Calculated properties

trigonal Pb3P2Se6 [P-3, trigonal], +2% uniaxial strain along [1-100]
functional: PBEsol
atomic volume: 27.9 Å^3/atom

trigonal TaW3SSe7 [P3m1, trigonal], -1% uniaxial strain along [11-20]
functional: r2SCAN+D3(BJ)
average Poisson strain: 0.188 %

tetragonal ordered Mg0.5Zn0.5Se0.25Te0.75 [P-4m2, tetragonal]
functional: r2SCAN
directionally averaged hole effective mass (harmonic mean): 0.375 m₀
median of the optical transition energies: 5.372 eV

tetragonal TiTa4W5 [P4/mmm, tetragonal]
functional: EAM (force field)
atomic volume: 16.8 Å^3/atom

tetragonal MgAgP [P4/nmm, tetragonal]
functional: HSE12
Debye temperature ΘD from the average sound velocity: 353.2 K

cubic TiCo [Pm-3m, cubic], -1.2% uniaxial strain along [111]
functional: BEEF-vdW
electronic DOS in a window of about ±0.2 eV centered on the Fermi energy: 0.947 states/eV per atom
mean magnitude of the group velocity on the Fermi surface: 3.350 10⁵ m/s
spin polarisation of the electronic states near the Fermi level: 45.64 %
largest local magnetic moment (spin contribution): 0.974 μ_B
MAE per atom (> 0 for easy axis): 0.000 meV per atom
magnetocrystalline anisotropy constant K (K > 0 for an easy axis): -0.002 MJ/m³

tetragonal Fe6Mn3PdNi2 [P4/mmm, tetragonal]
functional: PBEsol
remark: doubtful
min. optical phonon freq. at Γ (imag. as negative): 62.72 cm⁻¹

monoclinic C6H6N2OSe2 [P21, monoclinic]
functional: HSE06+D3(BJ)
calculated min. direct gap: 1.988 eV

HfZr3Se6Te2 [P3m1]
functional: N12-SX
calculated band-gap energy: 0.00 eV

hexagonal ordered Mo0.5W0.5C [P-6m2, hexagonal]
functional: r2SCAN
bulk modulus B: 383 GPa
observed: Mo0.5W0.5C (alloy, P-6m2): bulk modulus = 399.9 GPa (in situ high-pressure XRD)

orthorhombic Ba2Sc2O5 [Pbam, orthorhombic], at 8 GPa
functional: RS-DDH
calculated min. direct gap: 4.954 eV
median of the optical transition energies: 10.78 eV

CsCl-type MnPd, -2.4% biaxial strain in the (001) plane
functional: OFR2
remark: not the ground state
atomic volume: 14.7 Å^3/atom
observed: unstrained MnPd (Pm-3m): volume = 15.63 Å³/atom (diffraction)

orthorhombic IrCo2Cu2Al [Imm2, orthorhombic], at 6 GPa
functional: PBEsol
electronic DOS in a window of about ±0.2 eV centered on the Fermi energy: 1.041 states/eV per atom
spin polarisation of the electronic states near the Fermi level: -46.28 %
largest local magnetic moment (spin contribution): 1.175 μ_B

hexagonal CaAl2As2 [P63/mmc, hexagonal], on the lattice of CaTl2As2
functional: PET-OMat-S (machine-learned potential)
bulk modulus B: 19 GPa

trigonal TeAsCl [P3m1, trigonal]
functional: PET-MAD-S 1.6+D3(BJ) (machine-learned potential)
elastic constant C44: 15.88 GPa
Poisson's ratio (Hill): 0.237

triclinic C22H12N2O2S [P-1, triclinic], at 3 GPa
functional: rVV10
remark: doubtful: the cell may not be fully relaxed
me*: 3.93 m₀

C8H10FNO [P-1]
functional: GW (G0W0 from r2SCAN)
calculated min. direct gap: 5.665 eV

trigonal In2Al4As5Bi [P3m1, trigonal], -1.5% biaxial strain in the (0001) plane
functional: HSE06
lattice strain perpendicular to the (0001) planes: 0.829 %

cubic RhNi7 [Fm-3m, cubic], -1.6% biaxial strain in the (001) plane
functional: v2-sregTM
net magnetic moment μ: 0.70 μ_B/atom

cubic MnCu3 [Pm-3m, cubic]
functional: PBEsol
remark: not the ground state
bulk modulus B: 146 GPa

tetragonal HfZrAg [I4mm, tetragonal]
functional: MACE-MPA-0 (machine-learned potential)
min. optical phonon freq. at Γ (imag. as negative): 104.5 cm⁻¹

tetragonal Fe2Rh5Ni [I4/mmm, tetragonal]
functional: MACE-MPA-0 (machine-learned potential)
E_f: -0.04 eV atom⁻¹

tetragonal BaZnGa2In [I-4m2, tetragonal]
functional: PBEsol+D3
electronic DOS in a window of about ±0.2 eV centered on the Fermi energy: 0.324 states/eV per atom

tetragonal MgIn2 [I4/mmm, tetragonal], +3% uniaxial strain along [110]
functional: MACE-MPA-0 (machine-learned potential)
min. optical phonon freq. at Γ (imag. as negative): 37.94 cm⁻¹

CrW3C2N2 [P3m1]
functional: r2SCAN
ρ_calc: 13.95 g/cm^3
average nearest-neighbor distance: 2.125 Å
unit-cell parameter a: 2.834 Å
unit cell dimension c: 11.22 Å
average W-site bond length (6 nearest neighbors): 2.185 Å

alpha-N [Pa-3, cubic], at 2 GPa
functional: r2SCAN+D3(BJ)
remark: doubtful: the pseudopotential, basis or grid may have caused an error
me*: 1.31 m₀

Hf6AlGaN2 [Amm2], +1.6% uniaxial strain along [001], other dimensions held
functional: PET-OMat-S (machine-learned potential)
strain energy: 2.857 meV per atom
uniaxial tensile stress (negative in compression): 3.294 GPa

SrO [Pm-3m]
functional: PBEsol+D3
me*: 0.47 m₀
observed: SrO (Fm-3m): electron mass = 0.77 m_e (polaron, Hall mobility)

orthorhombic ordered SrBaSi0.5Ge0.5 [Imma, orthorhombic]
functional: PBEsol
electronic DOS in a window of about ±0.4 eV centered on the Fermi energy: 0.481 states/eV per atom

orthorhombic AuCuS [Cmcm, orthorhombic]
functional: PBEsol
E_f: -0.08 eV atom⁻¹

rhombohedral CdPbF6 [R-3, rhombohedral]
functional: HSE06
remark: doubtful: it includes the strain energy of another functional's geometry
E_f: -1.92 eV atom⁻¹

IrNiCu3Al5 [Cm], +4.5% shear strain between [100] and [010]
functional: OFR2
electronic DOS in a window of about ±0.2 eV centered on the Fermi energy: 0.316 states/eV per atom